Simulation summary

Within r2SCAN meta-GGA, H3IrLi4 [P-6m2, #187] is found to have a volume of 9.0 Å³/atom. Within HSE06 hybrid DFT, ClF6HK2 [C2/m, #12] is found to have a volume of 17.5 Å³/atom. Within r²SCAN+rVV10, AcRbSe4Si [P21/m, #11] is found to have a mean electron mass of 0.79 m_e. InRhF6 [R-3] was studied in r²SCAN+rVV10, where its volume equals 12.6 Å³/atom. Within HSE06 hybrid DFT, Ca3NSb [P63/mmc, #194] is found to have a theoretical least direct gap of 1.23 eV. Within HSE06 hybrid DFT, PbTeF6 [Fdd2] is found to have a theoretical band gap of 6.42 eV. H3NaPt [Pm-3m, #221] was studied in DFT (PBEsol), where its resistivity at 300 K of a square wire 8 nm wide equals 4.0 μΩ cm. Ge2SrZn2 [I4/mmm, #139] was studied in r2SCAN meta-GGA, where its density equals 5.90 g/cm³, its cohesive energy equals 2.84 eV/atom and its states at Fermi level equals 0.306 per eV per atom. Within r²SCAN, from the optical spectrum, Cu3MgS8 [R-3] is found to have a plasma energy of the free electrons of 3.23 eV. Within HSE06 hybrid DFT, ClCu3S3Te [R3m, #160] is found to have a volume of 20.5 Å³/atom. As measured, it has a volume of 20.25 Å³/atom (diffraction). Within r2SCAN meta-GGA, CuLaO3 [Pnma, #62] is found to have a volume of 11.9 Å³/atom. Experimentally, CuLaO3 (P4/mmm) has a volume of 11.59 Å³/atom (diffraction). LiOTl [Pmmn, #59] was studied in r2SCAN meta-GGA, where its density-of-states mass of the electrons equals 0.99 mₑ, its electron mass in the lightest direction equals 0.22 mₑ, its electron mass in the heaviest direction equals 1.20 mₑ, its electrons' distance to the next band at their edge equals 0.79 eV, its density-of-states mass of the holes equals 3.35 mₑ and its hole mass in the lightest direction equals 0.40 mₑ. Within rev-vdW-DF2, CdI2-type TiBr2 [P-3m1] is found to have a largest atomic moment of 1.27 μB, a magnetisation of 0.00 T, a size of the spin polarisation at Fermi level of 0.0 % and a lead of parallel spins over the best other order of -73 meV per magnetic atom. YCu4Al8 [I4/mmm] was studied in r2SCAN meta-GGA, where its density equals 4.77 g/cm³, its energy above competing phases equals -6 meV/atom, its cohesive energy equals 4.07 eV/atom and its states at Fermi level equals 0.25 per eV per atom. Ge2I6KRb [P1, #1] was studied in r2SCAN meta-GGA, where its volume equals 42.2 Å³/atom. Within r2SCAN meta-GGA, Ca2AlAsO6 [P21/c] is found to have a volume of 10.1 Å³/atom. full-Heusler CaLi2Sn was studied in r2SCAN meta-GGA, where its energy of formation equals -0.58 eV/atom. Na2TiNiH6 [P4/mmm] was studied in r²SCAN+rVV10, where its volume equals 9.2 Å³/atom. Within r2SCAN meta-GGA, NiAs-type ScTe [P63/mmc] is found to have a resistivity at 300 K of a square wire 8 nm wide in r2SCAN of 38.4 μΩ cm. Within r2SCAN meta-GGA, Br3CsRu [P63/mmc, #194] is found to have a volume of 31.3 Å³/atom. Within Boltzmann equation in r²SCAN, with Sm's mass set to 167.3, InO3Sm [P63cm, #185] (temperature: 300, mass of: Sm, mass: 167.3) is found to have a share of the lattice thermal conductivity that is tunnelling between modes at 300 K by the Boltzmann equation in r2SCAN, with one element's mass changed of 4 %, a share of the heat-carrying phonons' scattering that is by four-phonon collisions at 300 K by the Boltzmann equation in r2SCAN, with one element's mass changed of 3 % and a free path beyond which half of the heat is carried at 300 K by the Boltzmann equation in r2SCAN, with one element's mass changed of 175.1 nm. Within r2SCAN meta-GGA, rhombohedral KNbO3 [R3m] is found to have a net moment of 0.00 μB/atom. AsSr [P63/mmc, #194] was studied in HSE06 hybrid DFT, where its theoretical least direct gap equals 0.60 eV. Within PBEsol, Reuss's bound at 300 K, PrInSn2 [P4/mmm] is found to have a Reuss bulk modulus at 300 K by PBEsol of 59.4 GPa.